[WC] Br2 Cs1 F1 (P4/mmm): volume = 33 Å³/atom
[SevenNet-0 (machine-learned potential)] Ge2 Pd1 Pt1 (Pmn2₁): volume = 17 Å³/atom
[GFN1-xTB (tight binding)] Al1 Ga1 In4 N6 (Cm), -1% [001] uniaxial strain: volume = 16 Å³/atom
[DFT (PBEsol)] Al1 Mg2 Sr1 (P4/mmm): volume = 26 Å³/atom
[DFT (PBEsol)] ordered Mg₀.₂Zn₀.₈O (Imm2): volume = 12 Å³/atom
[vdW-DF-C09] Mg1 O3 Ti1 (P4mm): volume = 12 Å³/atom; vs observed: Mg1 O3 Ti1 (R-3): volume 10.25 Å³/atom (diffraction)
[PET-OMat-S (machine-learned potential)] Al4 La3 O12 Y1 (Im3̄m), at 3 gigapascals: volume = 11 Å³/atom
[rigid-ion Morse (force field)] ZrTi3O8 (P-4m2), +2.4% biaxial strain in the (001) plane: volume = 13 Å³/atom